CuLaSeS (P2_1/c, no. 14)
functional: r²SCAN
V/N: 21.8 Å³/atom

K2CuMoF6 (P-3m1)
functional: r2SCANh
calculated E_g: 2.75 eV

CsTaI6 (C2/c)
functional: r2SCAN+rVV10
calculated density: 5.52 g/cm³
energy above the convex hull of competing phases: -30 meV per atom
atomisation energy per atom: 3.11 eV atom⁻¹

Ru3Mn2Bi2O13 (Cm, no. 8)
functional: r²SCAN
calculated E_g: 0.31 eV

barium titanate (BaTiO3) (P4_1, no. 76)
functional: PBE
calculated density: 5.79 g/cm³
energy above the convex hull of competing phases: -24 meV per atom
atomisation energy per atom: 6.41 eV atom⁻¹
expt.: BaTiO3 (phase II): density 6.02 g/cm³ (calculated density, as from X-ray cell)

Y5P4 (I4/m, no. 87)
functional: r²SCAN
net magnetization: 0.00 Bohr magnetons per atom

CsMn3O6 (Cm)
functional: r²SCAN
V/N: 15.4 Å³/atom

AcCs2Cl5 (Cmcm, no. 63), spin-unpolarized
functional: PBE
calculated E_g: 4.95 eV

ThB4C2 (I4/mmm, no. 139)
functional: r²SCAN
formation energy per atom: -0.20 eV atom⁻¹

YTl5S4 (R3m, no. 160)
functional: r2SCAN+rVV10
formation energy per atom: -0.90 eV atom⁻¹

tungsten dichloride dioxide (WO2Cl2) (Fmm2, no. 42), spin-unpolarized
functional: r2SCAN+rVV10
formation energy per atom: -1.81 eV atom⁻¹
expt.: WO2Cl2 (phase not stated): formation enthalpy -187.2 kcal/mol

Hg2Cs3Cl7 (Pmm2, no. 25)
functional: HSE06
calculated E_g: 3.58 eV

BaGa2O4 (I-4)
functional: r²SCAN
V/N: 16.6 Å³/atom

Zn3Rh6Gd (P6/mmm, no. 191)
functional: r²SCAN
calculated E_g: 0.00 eV

SnPtBr6 (R-3, no. 148)
functional: rev-vdW-DF2
net magnetization: 0.00 Bohr magnetons per atom

MnLi2N2 (P-3m1, no. 164)
functional: r2SCAN+rVV10
largest atomic magnetic moment: 2.67 μ_B
saturation magnetization: 0.00 T
FM stabilisation energy against the most favourable competing order: -1.8 meV per magnetic atom

HgZn4S5 (I-4)
functional: the RPA on the volume (on PBEsol's orbitals)
RPA equilibrium volume: 20.71 Å³/atom

Mn2TiB4 (Immm, no. 71)
functional: r²SCAN
largest atomic magnetic moment: 2.35 μ_B
saturation magnetization: 0.90 T
magnitude of the spin polarisation P at the Fermi energy: 2 %
FM stabilisation energy against the most favourable competing order: 24.3 meV per magnetic atom

RbP3O8 (P1, no. 1)
functional: r²SCAN
calculated E_g: 5.79 eV

barium tellurite (BaTeO3) (P2_1/m, no. 11)
functional: r2SCANh
formation energy per atom: -2.09 eV atom⁻¹

Pt2GeS6 (P-31m)
functional: HSE06+D3
calculated E_g: 1.41 eV

ScGdS3 (Pnma, no. 62)
functional: PBE
V/N: 21.7 Å³/atom
expt.: volume 21.24 Å³/atom (diffraction)

Nb2Cu3O8 (P-1, no. 2)
functional: r²SCAN
largest atomic magnetic moment: 0.66 μ_B
saturation magnetization: 0.00 T
FM stabilisation energy against the most favourable competing order: -11 meV per magnetic atom
expt.: ordered moment 0.69 μB (triclinic, polar helicoidal magnetic phase, powder, for Cu, 1.6 K)

InMgLa6C2 (Pmc2_1, no. 26)
functional: r2SCAN+rVV10
V/N: 29.0 Å³/atom

BiZrLu (I4/mmm, no. 139)
functional: r²SCAN
calculated density: 10.28 g/cm³
atomisation energy per atom: 4.66 eV atom⁻¹
density of states at the Fermi energy: 0.89 per eV per atom

Sr4SiI4 (C2/m, no. 12)
functional: r²SCAN
net magnetization: 0.00 Bohr magnetons per atom

Pa2CdO6 (I4_1/amd, no. 141)
functional: r²SCAN
V/N: 17.4 Å³/atom

wolframite indium tantalate (P2/c, no. 13), start: r²SCAN
functional: GW (G₀W₀@r2SCAN)
calculated E_g: 5.66 eV

FeNaSb (P4/nmm, no. 129)
functional: r2SCAN+rVV10
net magnetization: 0.00 Bohr magnetons per atom

Y2CuGaTe4 (R3m)
functional: HSE06
calculated E_g: 0.39 eV

Nb9Se (P4/mmm)
functional: r2SCAN+rVV10
net magnetization: 0.00 Bohr magnetons per atom

silver tetracyanoaurate (AgAu(CN)4) (P2/c, no. 13)
functional: r²SCAN
calculated density: 3.46 g/cm³
energy above the convex hull of competing phases: 586 meV per atom
atomisation energy per atom: 5.03 eV atom⁻¹